We ran GGA-PBEsol on body-centered cubic elemental rubidium and found that its density is 1.647 g/cm³, its mean distance to the nearest neighbour is 4.819 Å, its lattice constant a is 5.565 Å and its mean distance from the Rb site to its 8 nearest neighbours is 4.819 Å. Experimentally, it has a density of 1.53 g/cm³ (bc cubic, 293 K) and a = 5.7 Å (bcc).
When WN2 (tungsten dinitride) (No. 187) (+2% uniaxial strain along [1-100]) is calculated with GGA-PBE, the static dielectric constant is 14.0.
We ran Stillinger-Weber (force field) on HgCd3S3Te (No. 8) and found that its shear modulus (Hill average) is 30.34 GPa and its Young's modulus (Hill average) is 77.23 GPa.
We ran DFT-LDA on Mg2SnSiO6 (No. 146) (-3% uniaxial strain along [0001]) (remark: doubtful) and found that its hole mass (harmonic mean over directions) is 2.250 m_e.
We ran DFT-LDA on β-trilithium nitride (+2.25% biaxial strain in the (10-10) plane) and found that its volume is 8.3 Å³/atom. In experiments on unstrained Li3N (P6/mmm), the volume is 11.36 Å³/atom (diffraction).
We ran SCAN on Ru3Ir (P-3m1) (+1% biaxial strain in the (11-20) plane) and found that its theoretical band gap is 0.00 eV.
We ran BLYP on Ti3W3Ru7 (No. 160) and found that its theoretical band gap is 0.00 eV.
When Cd2SSe (No. 8) (Cm order with 50% unlike pairs) is calculated with r²SCAN, the energy relative to the Cm order with 44% unlike pairs is -1.014 meV/atom.
We ran HSEsol on Ge3Si (P63mc) and found that its theoretical smallest direct gap is 0.830 eV.
We ran GGA-PBEsol on GeSiCSn (No. 25) (at 10 GPa) and found that its theoretical band gap is 0.00 eV.
We ran GGA-PBEsol on a sheet of BaBi2Te4 (on the lattice of PbBi2Te4) and found that its theoretical smallest direct gap is 1.356 eV.
We ran GFN1-xTB (tight binding) on Ga4AlP2As3 (I-4m2) and found that its bulk modulus is 62 GPa.
We ran SevenNet-0+D3(BJ) (machine-learned potential) on Sc5AlN6 (C2/m) (-1% uniaxial strain along [100]) and found that its volume is 10.6 Å³/atom.
We ran MEAM (force field) on MnCo2Ni (No. 51) (remark: without LO-TO splitting) and found that its highest zone-center phonon is 283 cm-1.
We ran r²SCAN on alpha-cristobalite SiO2 (P41212) (+2.4% uniaxial strain along [100], other dimensions held) and found that its electron effective mass is 0.54 m_e. When SiO2 (amorphous) is measured, the electron mass is 0.5 m_e (film, tunnelling effective mass, thermally grown thin oxide, Fowler-Nordheim tunnelling).
When RuMoN2 (No. 164) is calculated with GGA-PBEsol, the lowest optical phonon at the zone centre (negative if imaginary) is 66.99 cm⁻¹.
We ran SevenNet-0 (machine-learned potential) on Y3Sc2InN6 (No. 8) and found that its shear modulus (Hill average) is 83.14 GPa, its Young's modulus (Hill average) is 212.8 GPa, its Poisson's ratio (Hill average) is 0.280, its longitudinal speed of sound in a polycrystal is 6.892 km/s, its transverse speed of sound in a polycrystal is 3.813 km/s and its elastic Debye temperature is 531.9 K.
When HfWO5 (No. 107) is calculated with GGA-PBEsol, the formation energy is -2.59 eV/atom.
When GaP (gallium monophosphide) (No. 194) is calculated with GGA-PBEsol, the density is 5.025 g/cm³, the mean distance to the nearest neighbour is 2.554 Å, the lattice constant a is 3.557 Å, the lattice constant c is 6.075 Å and the shortest distance from Ga to another atom is 2.554 Å. In experiments on GaP (zincblende, F-43m), the density is 4.13 g/cm³ (300 K).
We ran DFT-LDA on tetragonal Mn3Ga and found that its magnetic moment is 0.23 μB/atom. When it is measured, the saturation moment per atom is 0.26 μB (D022).
When Ti2SiGe (No. 47) is calculated with GGA-PBEsol, the formation energy is -0.56 eV/atom.
We ran GGA-PBE on LiCoF4 (No. 14) (+1% uniaxial strain along [100]) (remark: not the ground state) and found that its volume is 11.3 Å³/atom. In experiments on unstrained LiCoF4 (P21/c), the volume is 10.61 Å³/atom (diffraction).
We ran GGA-PBEsol on epsilon-titanium(II) hydride (No. 139) (+0.8% biaxial strain in the (001) plane) and found that its lowest optical phonon at the zone centre (negative if imaginary) is 1132 cm⁻¹.
We ran r²SCAN on InTe2 (No. 164) (-1% biaxial strain in the (001) plane) and found that its density of states within about 0.2 eV of the Fermi level is 0.555 states/eV per atom.
We ran GGA-PBE on Hf2Zr2Si3Ge (No. 6) (+2.4% biaxial strain in the (001) plane, other dimensions held) and found that its theoretical band gap is 0.00 eV.
We ran GGA-PBE on half-Heusler titanium cobalt antimonide (No. 216) (-2.4% biaxial strain in the (111) plane) (remark: without LO-TO splitting) and found that its highest zone-center phonon is 270 cm-1. In experiments on unstrained TiCoSb (half-Heusler, F-43m), the highest zone-centre phonon is 264 cm⁻¹ (300 K, Raman spectroscopy).
When BAsO4 (boron arsenate) (No. 152) (on the lattice of BPO4) is calculated with mBJ, the theoretical band gap is 6.78 eV.
When an atomically thin sheet of SnCdSeTe is calculated with r²SCAN, the ionization potential is 4.67 eV.
When CdHgTe2 (No. 156) (+2.4% uniaxial strain along [1-100], other dimensions held) is calculated with GGA-PBE, the mean distance to the nearest neighbour is 2.894 Å, the shortest distance from Te to its first shell of neighbours is 2.891 Å and the longest distance from Te to its first shell of neighbours is 2.911 Å.
When MnBi (manganese bismuthide) (No. 194) (at 4.5 GPa) is calculated with revTPSS, the magnetic moment is 1.69 μB/atom. Experiment gives MnBi (NiAs type, P63/mmc) at ambient pressure a saturation moment per atom of 1.98 μB (annealed above 200 C).
We ran GLLB-SC on Al3SbAs2 (P3m1) and found that its hole mass (harmonic mean over directions) is 0.263 m_e.
We ran GGA-PBE on BiNb2SbS4 (P-3m1) (-0.5% biaxial strain in the (0001) plane) and found that its strain normal to the (0001) plane is 0.162 %.